Computed values

PBE run on orthorhombic W₃SiGe₅ (Fmm2) finished: lattice parameter a = 4.700 Å, b-axis length = 14.11 Å, c-axis lattice parameter = 8.205 Å, crystal density = 11.51 g/cm3, average nearest-neighbor distance ⟨d_NN⟩ = 2.669 Å, separation of the closest pair of atoms = 2.653 Å
MACE-MPA-0 (machine-learned potential) run on AgInS2 (Pna21) finished: formation energy per atom = -0.44 eV atom⁻¹
PBE run on AuAg9In2 (Cmmm) (remark: doubtful: it includes the strain energy of another functional's geometry) finished: formation energy per atom = -0.04 eV atom⁻¹
LDA run on trigonal ordered SnS₁.₂₅Se₀.₇₅ (P3m1), neutral Vac_{S} center (site 1 of 5), 36-atom cell, chemical potentials of the pure elements finished: defect formation energy = 1.63 eV
PBE run on Ga2PSb (P3m1), (11-20) surface, 6.2 Å film finished: calculated band-gap energy = 0.41 eV
PET-OMAD-S (machine-learned potential) run on Ti₂CGe MAX phase, Zr_{Ti} center, 1 of 16 replaced finished: substitutional energy = 0.32 eV
HSE06 run on rhombohedral Zr₂IrAuSn₂ (R3m), (11-20)-oriented surface, 9.0 Å thin film finished: calculated minimum direct band gap = 0.156 eV
PBE run on hexagonal Cr₃Fe₃Ir₂ (P-6m2), Mn_{Fe} center, 1 of 9 replaced (remark: doubtful) finished: density of states N(E) averaged over approximately E_F ± 0.4 eV = 1.024 states/eV per atom
PBE run on monoclinic TiGeSi (C2/c), (001)-oriented surface, 10.9 Å thin film finished: average nearest-neighbor distance ⟨d_NN⟩ = 2.568 Å, z_max − z_min of the slab's atomic positions = 9.156 Å, separation of the closest pair of atoms = 2.478 Å
HSE06 run on tetragonal Ni₂CdO₄ (I4₁/a), Ga_{Cd} center, 1 of 4 replaced finished: net spin magnetic moment per cell = 9 μB, largest atomic spin magnetic moment = 1.175 μB
PBEsol run on orthorhombic HfTa₂Nb₂C₅ (Imm2), (010)-oriented surface, 9.0 Å thin film finished: surface energy = 1.75 J/m²
r2SCAN run on orthorhombic Cd₃SSe₂ (Immm), (001)-oriented surface, 11.8 Å thin film finished: conduction band minimum below the vacuum level = 5.05 eV
PBE run on InGaAlAs3 (Imm2), (100) surface, 8.2 Å film finished: ionization potential = 4.96 eV
LDA run on rhombohedral Ga₂Al₂PAs₃ (R3m), (11-20)-oriented surface, 9.8 Å thin film finished: average nearest-neighbor distance ⟨d_NN⟩ = 2.379 Å, z_max − z_min of the slab's atomic positions = 8.435 Å, separation of the closest pair of atoms = 2.296 Å
PET-OMAD-S (machine-learned potential) run on orthorhombic Ta₂O₅ (Pmmn) (remark: doubtful) finished: atomic volume = 13.8 Å³ per atom [observed: Ta2O5 (Pmmm): volume 12.73 Å³/atom (diffraction)]
PBE run on rhombohedral IrCoSi₄ (R-3m), (11-20)-oriented surface, 3.9 Å thin film finished: work function φ = 4.85 eV